First-principles data

* niobium carbide in Immm: HISS mean atomic volume 10.9 Å^3/atom [expt.: NbC (Fm-3m): volume 11.16 Å³/atom (diffraction)]